crystal & space group & case & theory & remark & volume per atom [Å^3/atom] & observed \\
\hline
TiAl$_2$ & P6$_2$22 & - & PBEsol & - & 16.5 & TiAl2 (Cmmm): volume = 16.09 Å³/atom (diffraction) \\
MgSnAsP & I2$_1$2$_1$2$_1$ & - & PET-OMat-S (machine-learned potential) & - & 27.0 & - \\
Ga2Al2PN3 & Pmm2 & - & r2SCAN & - & 12.8 & - \\
Pb$_2$Fe$_2$OS$_2$F$_2$ & I4/mmm & -2% biaxial strain in the (001) plane & BEEF-vdW & - & 16.8 & - \\
AlBAs$_2$ & P$\bar{4}$m2 & - & LDA & - & 17.6 & - \\
Sr$_4$SbBiO & I4mm & - & r²SCAN0+SOC & - & 31.0 & - \\
W3S5Te & Cm & - & HSE06+D3(BJ) & - & 17.9 & - \\
VPd$_2$Cu & P4/mmm & - & MS1 & - & 13.4 & - \\
V$_3$IrGeSi$_3$ & R3 & - & r2SCAN & - & 13.4 & - \\
BaSr$_3$SbBr$_5$ & Imm2 & -0.8% biaxial strain in the (010) plane & PET-OMat-S (machine-learned potential) & - & 38.3 & - \\
AgNi$_2$In & P6$_3$/mmc & - & OFR2 & - & 14.9 & - \\
Mo$_2$Ru$_2$CN & Pm & - & LDA & - & 11.2 & - \\
CdSc2O4 & Fd-3m & - & r2SCAN & - & 13.0 & - \\
LiGaS$_2$ & I$\bar{4}$2d & - & PBEsol & doubtful: two programs disagree under PBEsol & 20.1 & LiGaS2 (Pna21): volume = 20.01 Å³/atom (diffraction) \\
MgW2Si2 & P4/mbm & - & HSE06 & - & 14.4 & - \\
CaNi2InZn2 & P-3m1 & - & PBEsol & - & 17.0 & - \\
LiCo$_2$Si & Fm$\bar{3}$m & - & HSE06 & - & 9.7 & - \\
ordered Cd$_{0.4}$Hg$_{0.4}$Zn$_{0.2}$Se & R3m & +2.4% biaxial strain in the (10-10) plane & LDA & - & 27.2 & - \\
Ba$_2$MgF$_6$ & I4/mmm & - & WC & - & 14.7 & - \\
CsLaIn$_2$I$_6$ & R3 & - & PET-OMAD-S+D3(BJ) (machine-learned potential) & - & 43.9 & - \\
Te2Se & R3m & -2.4% biaxial strain in the (0001) plane & rev-vdW-DF2 & - & 29.8 & - \\
InGa2N2Sb & Cm & - & r²SCAN+rVV10+SOC & - & 18.7 & - \\
InAl5As3Sb3 & P3m1 & -0.5% biaxial strain in the (11-20) plane & PBEsol & - & 26.6 & - \\
BaHgPH & P4/nmm & - & HSE06 & - & 22.2 & - \\